First-principles data

Ni₂PdAl in P4/mmm
functional: SevenNet-0 (machine-learned potential)
lowest Γ-point phonon frequency excluding acoustic modes (imaginary reported as negative): 116.0 1/cm

Ti₅Se₄ in I4/m, at 5 GPa
functional: PET-OMat-S (machine-learned potential)
average volume per atom: 17.4 Å3/atom

C₆H₂Br₂N₂O in P2₁2₁2₁, at 2 GPa
functional: HSE06+D3
cell parameter a: 3.934 Å
unit cell dimension b: 6.398 Å
c: 26.55 Å
ρ: 2.762 g/cc
average nearest-neighbor distance ⟨dNN⟩: 1.334 Å
shortest C nearest-neighbour distance: 1.079 Å
expt.: C6H2Br2N2O (P212121): a = 4.098, b = 6.553, c = 26.857 Å (200 K, diffraction, on the paper's own axes)

Bi₃SbTe₃ in P2₁/m
functional: TPSS
theoretical band gap: 0.58 eV

Pt₅Cu in P6̄2m
functional: HSE06
enthalpy of formation: 0.00 eV per atom

ordered Zn₀.₄Mg₀.₆S₀.₈Se₀.₂ in R3m
functional: r²SCAN
hole conductivity effective mass (directional harmonic mean): 0.692 m0

Bi4S3Te3 in Cm, -1.5% biaxial strain in the (0001) plane
functional: rev-vdW-DF2
remark: doubtful: it relaxed to a cell whose proportions differ from the given one's by over 8%
theoretical band gap: 0.37 eV
expt.: unstrained Bi2Te1.5S1.5 (alloy, R-3m): band gap 0.2 eV (ARPES at 10-80 K)

ZrNiCuIn in F4̄3m
functional: PET-OMat-S (machine-learned potential)
lowest Γ-point phonon frequency excluding acoustic modes (imaginary reported as negative): 121.5 1/cm

NaBeSb in P4/nmm, on the lattice of NaBeAs
functional: MS2
hole conductivity effective mass (directional harmonic mean): 0.215 m0

C₂H₆Br₅SeTa in Cmc2₁, +1.6% biaxial strain in the (100) plane
functional: r2SCAN+rVV10
hole conductivity effective mass (directional harmonic mean): 2.908 m0
strain energy Es: 0.638 meV atom⁻¹
average in-plane normal stress (+ tensile, − compressive): 0.319 GPa

Fe₂PtNi₃ in P4/mmm
functional: PET-OMat-S (machine-learned potential)
elastic stiffness constant C44: 106.4 GPa
isotropic Poisson ratio (VRH): 0.320
polycrystalline longitudinal sound velocity: 5.174 km/s
transverse elastic wave velocity in the polycrystal: 2.664 km/s
elastic Debye temperature θD: 387.5 K

CsPbBr3 in P4/mbm
functional: BEEF-vdW
electron effective mass m*: 0.25 m0

1T-platinum ditelluride, -2% biaxial strain in the (0001) plane
functional: LDA
remark: doubtful: it relaxed to a cell whose proportions differ from the given one's by over 8%
mean density of states in a window of roughly ±0.2 eV centred on EF: 0.456 states/eV per atom
average Fermi velocity: 5.645 10⁵ m/s
strain energy Es: 10.90 meV atom⁻¹
average in-plane normal stress (+ tensile, − compressive): -3.651 GPa

TaRh in Pmma
functional: r²SCAN
mean density of states in a window of roughly ±0.2 eV centred on EF: 0.827 states/eV per atom
average Fermi velocity: 4.539 10⁵ m/s

X2-yttrium orthosilicate in C2/c, -2% biaxial strain in the (001) plane
functional: r²SCAN
cell parameter a: 14.15 Å
unit cell dimension b: 6.606 Å
c: 10.47 Å
ρ: 4.559 g/cc
average nearest-neighbor distance ⟨dNN⟩: 1.836 Å
shortest Y nearest-neighbour distance: 2.192 Å
expt.: Y2SiO5 (C2/c): a = 14.406, b = 6.728, c = 10.421 Å (diffraction, on the paper's own axes); unstrained Y2SiO5 (monoclinic C2/c): density 4.44 g/cm³ (single crystal)

Y3Co2In4 in P-6
functional: r²SCAN
average volume per atom: 21.4 Å3/atom

Co₃Ni₈ in C2/m
functional: SevenNet-l3i5 (machine-learned potential)
bulk elastic modulus: 228 GPa

β-acetonitrile (C₂H₃N), at 2 GPa
functional: DD-PBE0
theoretical minimum direct band gap: 10.25 eV

gamma-iron
functional: r²SCAN
net magnetic moment μ: 2.82 μB per atom
expt.: Fe (fcc, Fm-3m): saturation moment per atom 2.5 μB (film, metastable fcc, epitaxial, high-spin, lattice constant 3.65 A)

HgPbMn₂Te₄ in C2/m, on the lattice of HgPbZn2Te4
functional: LDA
theoretical band gap: 0.00 eV

FeCo₃Ag in Cmcm, on the lattice of FePd3Ag
functional: PBEsol
average nearest-neighbor distance ⟨dNN⟩: 2.504 Å
average nearest-neighbor distance at the 12-coordinate Co site: 2.711 Å

CoAlCl₆ in C2/c
functional: r2SCAN+rVV10
enthalpy of formation: -1.39 eV per atom

Pb4ZnSeTe4 in R3m
functional: r²SCAN
average volume per atom: 32.6 Å3/atom

Ag8In3Bi in R3m
functional: HSEsol
theoretical band gap: 0.00 eV